First-principles data

Within DFT (PBEsol), Cl3FrMn (P6_3/mmc, hexagonal) (remark: not the ground state) is found to have a V/N of 28.4 Å³/atom.
CsIrTe2 (R-3m, rhombohedral) was studied in SevenNet-l3i5 (machine-learned potential), where its V/N equals 31.1 Å³/atom.
Ag2I6Te (P-31m, trigonal) was studied in HSE06+D3, where its V/N equals 37.5 Å³/atom.
magnesium boronitride (P4/mmm, tetragonal) (at a pressure of 10 GPa) was studied in PET-OMAD-S (machine-learned potential), where its V/N equals 9.9 Å³/atom. In the lab, Mg3BN3 (P63/mmc) at ambient pressure shows a volume of 12.46 Å³/atom (diffraction).
Within PET-OMAD-S (machine-learned potential), C2SiTi (P3m1, trigonal) (at a pressure of 3 GPa) is found to have a V/N of 11.4 Å³/atom.
Cl6IrNaRb2 (I4/m, tetragonal) was studied in HSE06 hybrid DFT, where its V/N equals 26.7 Å³/atom.
Within DFT (PBEsol), cubic zinc monoselenide is found to have a V/N of 22.4 Å³/atom. In the lab, ZnSe (F-43m) shows a volume of 22.55 Å³/atom (diffraction).
Cl5Cs2ISn2 (Amm2, orthorhombic) ((001) biaxial strain, ε = +1%) was studied in MACE-MPA-0 (machine-learned potential), where its V/N equals 39.3 Å³/atom.
Within optB88-vdW, ReS4Sn (R3m, rhombohedral) is found to have a V/N of 20.4 Å³/atom.
CuSe2V (P6_3mc, hexagonal) was studied in HSE06 hybrid DFT, where its V/N equals 17.2 Å³/atom.
NbRuIrCo (Pmmm) (+0.8% biaxial strain in the (001) plane) was studied in r2SCAN+rVV10, where its V/N equals 13.8 Å³/atom.
B3CMo6 (Amm2, orthorhombic) was studied in SevenNet-0 (machine-learned potential), where its V/N equals 11.6 Å³/atom.